gamma-Li₃VO₄, under uniaxial strain of +3% in the [001] direction; B3LYP; calculated band-gap energy 5.74 eV; vs measured: unstrained Li3VO4 (Pmn21): optical gap 3.87 eV (single crystal, UV-visible transmission edge)
1T-HfSe2 (P-3m1), +0.5% biaxial strain in the (0001) plane; PBE+D3(BJ); out-of-plane strain normal to (0001) -0.198 %